According to DFT (r2SCAN), SrAlO2F [P63/mmc, no. 194] has a volume of 11.4 Å³/atom. At the r²SCAN+U+rVV10 level, VSeF2 [Pmmn, no. 59] shows an energy of formation of -2.21 eV/atom. According to DFT (r2SCAN), Mn2Rh12P7 [P-6, no. 174] has a density of 8.92 g/cm³, an energy above competing phases of 75 meV/atom, a cohesive energy of 5.29 eV/atom and a states at Fermi level of 0.48 per eV per atom. According to DFT (r2SCAN), CaBi2SnO8 [P-1, no. 2] has a volume of 13.6 Å³/atom. According to hybrid DFT (HSE06), Ba3Cd2Sc2As2O5 [I4/mmm, no. 139] has a calculated band gap of 2.05 eV. At the PBEsol+DMFT at 600 K with a fixed double counting, paramagnetic level, Mg4Hf4V3N11 [C2/m, no. 12] (double counting: fixed, bands: pbesol, kelvin: 600) shows a paramagnet's gap by DMFT of 0.0 eV, a mass enhancement by DMFT of 2.27, an electronic heat capacity coefficient γ by DMFT, per formula unit of 29.6 mJ/(mol K²), a paramagnet's largest lasting local moment along one axis by DMFT of 1.12 μB and a largest instantaneous local moment along one axis by DMFT of 2.00 μB. According to DFT (r2SCAN), BaSbTe3 [P21/c, no. 14] has a density of 5.74 g/cm³, an energy above competing phases of 27 meV/atom and a cohesive energy of 3.18 eV/atom. According to DFT (r2SCAN), CaYMgNbO6 [P21, no. 4] has a density of 4.83 g/cm³, an energy above competing phases of 1 meV/atom and a cohesive energy of 6.48 eV/atom. At the a search for other structures (r²SCAN, from learned potentials' guesses) level, Zr2Ir2SbAs [P-4m2] shows a height above the crystal of the lowest other structure that a search finds of -6 meV per atom. According to DFT (r2SCAN), the (01-12) surface of ScRhW3O12 [R-3] has a surface energy of 0.47 J/m2. According to DFT (r2SCAN), HfZr8Os3B12 [Pmmm, no. 47] has a bulk modulus of 237 GPa. At the r²SCAN+U level, Ga3TiO6 [P21/m, no. 11] shows a net moment of 0.00 μB/atom. According to DFT (r2SCAN), Ni3Cu3Te [P63/mmc, no. 194] has an energy of formation of 0.18 eV/atom. At the DFT (r2SCAN) level, B11 TiCu shows a volume of 14.1 Å³/atom. In the lab, it shows a volume of 14.22 Å³/atom (diffraction). According to r²SCAN+rVV10, Ba2Zn11Mn2As2Te6Se6 [P2221, no. 17] has a bulk modulus of 56 GPa. According to r²SCAN+rVV10, RuPd3P5 [Cmc21, no. 36] has a density of 7.15 g/cm³, an energy above competing phases of 178 meV/atom, a cohesive energy of 4.59 eV/atom and a states at Fermi level of 0.44 per eV per atom. According to r²SCAN+rVV10, YCrNbO7 [P21/c, no. 14] has an energy of formation of -2.72 eV/atom. According to r²SCAN+rVV10, Cr2RuS5 [Cc, no. 9] has an energy of formation of -0.73 eV/atom. At the DFT (r2SCAN) level, ordered Zr0.5Ti0.5CrGe [Pmn21, no. 31] shows a largest atomic moment of 2.86 μB, a magnetisation of 0.00 T, a size of the spin polarisation at Fermi level of 0.00 % and a lead of parallel spins over the best other order of -236 meV per magnetic atom. According to r²SCAN+rVV10, RuP3 [C2/c, no. 15] has a volume of 15.2 Å³/atom. According to r²SCAN+U, Fe21Ga9O40 [C2, no. 5] has a volume of 10.6 Å³/atom. According to the RPA on formation and cohesion (on r²SCAN's orbitals), CaMg2N2 [P-3m1] has a formation energy by the RPA of -0.95 eV per atom and a cohesive energy by the RPA of 3.72 eV per atom. At the DFT (r2SCAN) level, Zn24ScMo7O40 [P3] (no spin) shows an energy of formation of -1.83 eV/atom. According to PBEsol+DMFT at 600 K with a fixed double counting, paramagnetic, Fe5GeSi4 [P212121, no. 19] has a paramagnet's gap by DMFT of 0.0 eV, a mass enhancement by DMFT of 1.67, an electronic heat capacity coefficient γ by DMFT, per formula unit of 38.9 mJ/(mol K²), a largest instantaneous local moment along one axis by DMFT of 1.74 μB and a paramagnet's largest lasting local moment along one axis by DMFT of 0.56 μB. At the DFT (r2SCAN) level, CaAlIO6 [P312, no. 149] shows a shear modulus of 64 GPa and a Young's modulus of 161 GPa. According to DFT (r2SCAN), MgTcCN [R3m, no. 160] has an energy of formation of -0.27 eV/atom. According to DD-r²SCANH with spin-orbit coupling, NaNbO3 [I41, no. 80] has a calculated band gap of 6.41 eV. Experimentally, NaNbO3 (perovskite, Pbcm) has a band gap of 3.3 eV. At the DFT (r2SCAN) level, Zr2Ir3Pt3(113) surface [P4mm, no. 99] shows a surface energy of 2.49 J/m2. At the DFT (r2SCAN) level, Zr2IrSn [Pnma, no. 62] shows a density of 9.61 g/cm³, an energy above competing phases of 41 meV/atom, a cohesive energy of 6.21 eV/atom and a states at Fermi level of 0.69 per eV per atom. At the r²SCAN+rVV10 level, Ge2S4F [P2, no. 3] shows a net moment of 0.00 μB/atom. According to DFT (r2SCAN), Sr4ZnN3 [C2/m, no. 12] (spin-restricted) has a volume of 22.8 Å³/atom. At the r²SCAN+rVV10 level, YNbPd2Se5 [P1, no. 1] shows a density of 6.35 g/cm³, a cohesive energy of 4.72 eV/atom and a states at Fermi level of 0.318 per eV per atom.